When NiPdSi2 (P2_1) is calculated with DFT-PBEsol, the volume is 13 A^3/atom.
When AlAs6Ga5 (Cm) is calculated with PET-MAD-S 1.6 (machine-learned potential), the volume is 23 A^3/atom.
As measured, LuMg (Pm-3m) has a volume of 25.89 Å³/atom (diffraction). We ran CHGNet 0.3.0 (machine-learned potential) on CsCl-type LuMg and found that its volume is 26 A^3/atom.
In experiments on TaC (Fm-3m), the volume is 11.04 Å³/atom (diffraction). We ran PBE+SOC on WC-type tantalum monocarbide and found that its volume is 12 A^3/atom.
We ran DFT-PBE on GeO4Sn (P-4m2) and found that its volume is 11 A^3/atom.
When H2O6TeZr (R-3) (at 8 GPa) is calculated with DFT-PBE, the volume is 9 A^3/atom.
We ran DFT-PBE on S5Ta2 (C2/m) and found that its volume is 31 A^3/atom.
When Ni12PbSn3 (P4/mmm) is calculated with DFT-PBE, the volume is 13 A^3/atom.
When CdSSeZn (Pmm2) (-1.6% biaxial strain in the (001) plane) is calculated with SevenNet-0 (machine-learned potential), the volume is 25 A^3/atom.
We ran MACE-MPA-0 (machine-learned potential) on Cd4STe3 (Pm) and found that its volume is 32 A^3/atom.
When LaO8Ta2Y (C2) (-0.75% biaxial strain in the (001) plane) is calculated with DFT-PBE, the volume is 13 A^3/atom.
Experiment gives Se (P3221) a volume of 27.26 Å³/atom (diffraction). We ran PBE+D3(BJ) on trigonal selenium and found that its volume is 24 A^3/atom.
When BaGa8Sr (C2/m) (-1% uniaxial strain along [100]) is calculated with PET-MAD-S 1.6 (machine-learned potential), the volume is 21 A^3/atom.
In experiments on unstrained GaSe (P63/mmc), the volume is 24.13 Å³/atom (diffraction). When β-GaSe (P63/mmc) (+1% biaxial strain in the (0001) plane) is calculated with PBE+D3(BJ), the volume is 25 A^3/atom.
We ran r2SCAN+D4 on BiInS2Te (Imm2) (at 2 GPa) and found that its volume is 29 A^3/atom.
As measured, unstrained Na3OCl (Pm-3m) has a volume of 18.18 Å³/atom (diffraction). We ran DFT (LDA) on Na3OCl (Pm-3m) (+1% biaxial strain in the (001) plane) and found that its volume is 17 A^3/atom.